compound  space group  system  measured  functional  remark  calculated band gap [eV]
ErCl3 (erbium chloride)  C2/m, No. 12  -  -  HSEsol  4f levels left out  6.45
α-O6SrTa2  -  at the r²SCAN equilibrium geometry  band gap 4.4 eV (orthorhombic)  CAM-B3LYP  -  8.00
pyrite-type O2Ru  -  -  O2Ru (phase not stated): band gap 0 eV (metallic, no gap)  DFT-LDA  -  0.00
Be3Al2Si6O18  P6/mcc  -  band gap 8.9 eV (single crystal, 300 K, estimate from VUV reflection and luminescence excitation spectra)  HSE06+D3  -  7.29